First-principles data

Calculations on ordered RbKSe₀.₅S₀.₅ (Pmn2₁) (biaxially strained by -0.5% in the (010) plane) with HSE06 yield a calculated band gap of 3.07 eV.
Calculations on ZnPbP₂ (I4̄2d) with vdW-DF2 yield a calculated band gap of 0.00 eV.
With DD-r2SCANH, we obtain for SrZnO₂ (Pnma) (under 4 GPa pressure) a calculated band gap of 5.16 eV. Experimentally, SrZnO2 (Pnma) has a band gap of 3.95 eV (nanostructure, optical absorption edge).
With PBEsol, we obtain for Hf3TaAl2 (P-3m1) a calculated band gap of 0.00 eV.
With HSE06, we obtain for NbMoSeTe₃ (P3m1) (biaxially strained by -3% in the (0001) plane) a calculated band gap of 0.00 eV.
With HISS, we obtain for La₂NiZnC (P4/mmm) a calculated band gap of 0.00 eV.
Calculations on AuIn₃As₂Te₂ (P4̄m2) (under 8 GPa pressure) with HISS yield a calculated band gap of 0.70 eV.
With HSE06, we obtain for MoPdSe₄ (P2₁/c) a calculated band gap of 0.00 eV.
With r2SCAN, we obtain for ceria (CeO₂) (Fm3̄m) (+4.5% shear, axes [001] and [110]) a calculated band gap of 2.19 eV. As measured, unstrained CeO2 (Fm-3m) has a band gap of 3.2 eV (bulk).
Calculations on Ge2Bi2S5 (R3m) with HSEsol (remark: doubtful: the gap is so narrow that the bands may be crossed or inverted) yield a calculated band gap of 0.13 eV.
Calculations on K₂LiScBr₆ (I4/m) with r2SCAN50 yield a calculated band gap of 7.68 eV.
With HSE06, we obtain for ordered InP₀.₂₅As₀.₂₅Sb₀.₅ (Pmm2) (biaxially strained by -0.5% in the (001) plane) a calculated band gap of 0.36 eV.
Calculations on InGa2AlAs4 (Amm2) with SCAN+rVV10 yield a calculated band gap of 0.65 eV.
With HSEsol, we obtain for ScInSb₂Se₆ (Pm) a calculated band gap of 0.43 eV.
With r2SCAN, we obtain for Fr2KLaI6 (Fm-3m) a calculated band gap of 3.71 eV.
Calculations on Fr2AgAsCl6 (Fm-3m) (+1.2% biaxial strain in the (001) plane) with PBEsol yield a calculated band gap of 0.98 eV.
Calculations on Mn₂AlSi (I4mm) with PBEsol yield a calculated band gap of 0.00 eV.
With r2SCAN, we obtain for Ba₂Cu (I4/mmm) a calculated band gap of 0.00 eV.
Calculations on TlBiS2 (R3m) (on the lattice of TlBiSe2) with LDA yield a calculated band gap of 0.75 eV. When unstrained TlBiS2 (R-3m) is measured, the band gap is 0.4 eV.
Calculations on ZnRhF6 (R-3) (+0.8% biaxial strain in the (0001) plane) with HSE06 yield a calculated band gap of 2.17 eV.
Calculations on ordered SnS₀.₂Se₀.₂Te₀.₆ (Cm) (cell parameters taken from Ge₅SSeTe₃) with r2SCAN yield a calculated band gap of 0.00 eV.
With PBEsol, we obtain for ZrF₄ (Fdd2) a calculated band gap of 6.27 eV.
With HSE06, we obtain for ordered Sn₂Se₀.₅S₂.₅ (Pm) a calculated band gap of 0.00 eV.
With DD-RSH-CAM+SOC, we obtain for MgZn₂P₂ (P3̄m1) a calculated band gap of 1.28 eV.